Computed values

Crystal  Space group  Case  lab value  Method  Atomic volume [Å^3/atom]
TiPt₂CoGe₂  P6̄m2  at a pressure of 9 GPa  -  PBEsol  14
zinc telluride  R3m  -  ZnTe (F-43m): volume = 28.22 Å³/atom (diffraction)  PBE0-1/3  29
Ga₄TaNb₃O₁₆  C2  ε_[001] = -2.4%, uniaxial  -  HSE06  10
Ca₈Mg₅Zn  Cmmm  -  -  r2SCAN  32
Ba₃SiS₄O  R3m  -  -  PBEsol  27
tin(II) sulfide  P4/nmm  -  SnS (Pnma): volume = 24.31 Å³/atom (diffraction)  rev-vdW-DF2  25
La2CoIn8  P4/mmm  -  -  PBEsol  24
Cd2Zn5Te7  R3m  -0.5% biaxial strain in the (0001) plane  -  PET-OMAD-S (machine-learned potential)  30